DFT results

At the r²SCAN+D3(BJ)-ATM level, Cu substituting for Pt in PtPdGeSi in P21/m (25% Cu) shows an electronic DOS in a window of about ±0.4 eV centered on the Fermi energy of 0.281 states/eV per atom.
According to optB88-vdW, a (010)-oriented Rh2O3(II)-type alumina surface (7.2 Å thick film) (remark: doubtful: it includes the strain energy of another functional's geometry) has a surface energy γ of 2.35 J m⁻². Measurements on Al2O3 (phase not stated) find a mean surface energy of 0.9 J/m².
At the DFT (PBEsol) level, a (11-20)-oriented PbSnSSe surface in R3m (6.3 Å thick film) shows a surface energy γ of 0.46 J m⁻².
According to PET-OMat-S+D3(BJ) (machine-learned potential), ordered CdS0.5Se0.5 in P-4m2 has an elastic constant C44 of 21.90 GPa, an isotropic Poisson ratio (VRH) of 0.370, a polycrystalline P-wave velocity of 3.776 km/s, a polycrystalline shear wave velocity of 1.712 km/s and a θD from the mean sound velocity of 191.8 K.
At the RPBE level, Pb at the Al position (next to 1 Ag and 4 Al) in La2AuAgAl6 in Cmm2 (site fraction 1/18) shows an electronic DOS in a window of about ±0.4 eV centered on the Fermi energy of 0.274 states/eV per atom.
According to r2SCAN meta-GGA, a neutral Mg-on-Zn antisite in MgZnF4 in Cmmm (24-atom cell, from the pure elements) (remark: doubtful: it includes the strain energy of another functional's geometry) has an E_f of -3.92 eV.
According to r²SCAN+rVV10, a neutral vacancy on the Bi sublattice in LiBiO3 (lithium bismuthate) in R-3 (40-atom host supercell, chemical potentials taken from the elemental phases) has an E_f of 10.04 eV.
According to DFT (PBEsol), the (11-20) surface of MgRuN2 in R3m (4.9 Å film) (remark: doubtful: it includes the strain energy of another functional's geometry) has a surface energy γ of 0.94 J m⁻².
According to DFT-LDA, AlInO3 in C2/m (remark: doubtful: it includes the strain energy of another functional's geometry) has a formation enthalpy of -2.59 eV per atom.
At the r2SCAN meta-GGA level, Hf3Ge2 in P4/mbm shows a cell parameter a of 7.116 Å and a lattice parameter c of 3.701 Å. As measured, it has a = 7.06, c = 3.72 Å (U3Si2 type).
According to DFT (PBE), cubic KBH4 in F-43m has a mass density of 1.213 g cm⁻³, an avg. NN distance rNN of 1.492 Å and a shortest nearest-neighbor distance of 1.229 Å. As measured, KBH4 (F-43m) has a density of 1.178 g/cm³ (cubic).
At the PET-MAD-S 1.6+D3(BJ) (machine-learned potential) level, a sheet of Cu2WS2Se2 in Cmm2 (1 layer) shows a formation enthalpy of -0.37 eV per atom.
According to optB88-vdW, Pt substituting for Ni (next to 4 Ni) in Ni23B6 in Fm-3m (1 in 23) has a maximum spin magnetic moment on a single atom of 0.407 μ_B.
According to DFT (PBEsol), Ti at the Hf position in HfNbAlC in P-3m1 (site fraction 1/8) has a cell parameter a of 3.159 Å, a lattice parameter c of 14.03 Å, a doped-site bond distance d_avg, averaged over the 3 nearest neighbours of 2.124 Å and a ΔV_atom/V_atom of -1.047 %.
At the vdW-DF2 level, the (001) face of guanajuatite (bismuth selenide) (17.1 Å thick film) (remark: doubtful: it includes the strain energy of another functional's geometry) shows a surface energy γ of 0.31 J m⁻².
According to PBE+D3(BJ), InGaSeTe in P3m1 has a cell parameter a of 4.056 Å and a lattice parameter c of 16.68 Å.
According to PBE0@PBE, a two-dimensional crystal of BaFI has an E_vac − E_VBM of 7.92 eV.
According to HSE06 hybrid DFT, a (010)-oriented ScCu3In2O6 surface in C2/m (4.9 Å thick film) has an E_vac − E_VBM of 4.98 eV.
According to DFT (PBEsol), Na (sodium) in Fm-3m has a volume per atom of 36.3 Å^3/atom. When Na (Im-3m) is measured, the volume is 37.71 Å³/atom (5 K, diffraction).
According to DFT (PBE), a (100)-oriented PtCu5 surface in C2/m (12.9 Å thick film) has a surface energy γ of 1.32 J m⁻².
At the DFT (PBE) level, Ta at the Nb position in Ti2NbCN2 in P-3m1 (doped with 11.1% tantalum) shows an electronic DOS in a window of about ±0.4 eV centered on the Fermi energy of 0.382 states/eV per atom.
According to DFT (PBEsol), a neutral vacancy on the Ge sublattice (site 6 of 6) in ordered Sn0.25Si0.25Ge0.5 in Pm (calculated in a cell of 24 atoms) has a mean radial displacement of the defect's first coordination shell (positive outward) of -0.347 Å and a maximum change in position of a host atom of 0.556 Å.
At the DFT-LDA level, a (010)-oriented TiTaSi4 surface in P21/m (3.6 Å thick film) shows a surface energy γ of 1.92 J m⁻².
At the PBE+D3(BJ) level, Na3AgLi4S4 in P-43m shows a polycrystalline shear wave velocity of 2.455 km/s and a θD from the mean sound velocity of 311.7 K.
According to revPBE+D3(BJ), the (010) surface of LiAsSe2 in Cc (5.4 Å film) (remark: doubtful: it includes the strain energy of another functional's geometry) has a surface energy γ of 0.45 J m⁻².
According to DFT (PBE), cubic strontium fluoride has a computed band gap Eg of 7.03 eV.
At the PET-OMat-S (machine-learned potential) level, Rh2CoNi2Al5 in C2/m shows a formation enthalpy of -0.78 eV per atom.
At the DFT (PBEsol) level, PdNiGe2 in Pmn21 shows a volume per atom of 14.6 Å^3/atom.
At the DFT (PBEsol) level, a neutral Sc antisite on the Al site in Sc2AlN3 in P-3m1 (calculated in a cell of 24 atoms) shows a computed HOMO-LUMO energy gap ΔEHL of 0.044 eV.
According to PET-MAD-S 1.6 (machine-learned potential), Al3GaAs2Sb2 in P3m1 has a volume per atom of 26.1 Å^3/atom.
According to PBE+D3(BJ), Hf2ZrTi2S10 in C2 has a cell parameter a of 6.100 Å, a cell parameter along the b axis of 17.60 Å, a lattice parameter c of 5.653 Å, a mass density of 4.730 g cm⁻³, an avg. NN distance rNN of 2.458 Å and a ∠(a, c) of the conventional cell of 90.06 degrees.
According to DFT (PBEsol), a (100)-oriented TiVO4 surface in Cmmm (12.9 Å thick film) has a vacuum work function of 5.73 eV.